Calculated properties

Q: What does HSE06 give for a (10-10) slab of ZnCd<sub>5</sub>Te<sub>6</sub> in P31m, no. 157 (slab thickness = 13.6 Å)?
A: The theoretical min. direct gap is 2.175 eV.

Q: What does HSE06 give for Zn<sub>2</sub>HgCd<sub>2</sub>Se<sub>5</sub> in R3m, no. 160?
A: The theoretical min. direct gap is 1.058 eV.

Q: What does MVS give for LiO2Cl in P42/ncm?
A: The theoretical min. direct gap is 3.325 eV.

Task: estimate the r2SCAN result for the (010) surface of Cs2PbZn2S4 in C2/m (8.1 Å film).
Answer: theoretical min. direct gap 2.186 eV

Q: What does PBEsol give for a (100) slab of GaAg<sub>2</sub>BO<sub>4</sub> in I-4, no. 82 (slab thickness = 9.7 Å)?
A: The theoretical min. direct gap is 1.023 eV.

Task: estimate the HSE06 result for the (100) surface of In2TiO3 in Pnma (6.0 Å film).
Answer: theoretical min. direct gap 2.933 eV

Task: estimate the r2SCAN result for the (100) surface of GeSc2Te4 in I-4m2 (8.8 Å film).
Answer: theoretical min. direct gap 0.727 eV

Task: estimate the HSE06+D3 result for HfZr2TiS8 in P2.
Answer: theoretical min. direct gap 1.637 eV

Q: What does HSE12s give for a (010) slab of NiPS in P2<sub>1</sub>/c, no. 14 (slab thickness = 10.9 Å) (remark: doubtful)?
A: The theoretical min. direct gap is 0.292 eV.

Q: What does HSE06 give for a (100) slab of germanium selenide (GeSe) in Imm2, no. 44 (slab thickness = 11.3 Å)?
A: The theoretical min. direct gap is 1.423 eV.
Experiment gives bulk GeSe (Pnma) a smallest direct gap of 1.15 eV (single crystal, room-temperature absorption).

Q: What does r2SCAN give for a (11-20) slab of ScRbTe<sub>2</sub> in P6<sub>3</sub>/mmc, no. 194 (slab thickness = 4.3 Å)?
A: The theoretical min. direct gap is 2.121 eV.

Q: What does HSE06 give for a (11-20) slab of AuBa<sub>2</sub>P in R-3m, no. 166 (slab thickness = 4.6 Å)?
A: The theoretical min. direct gap is 1.732 eV.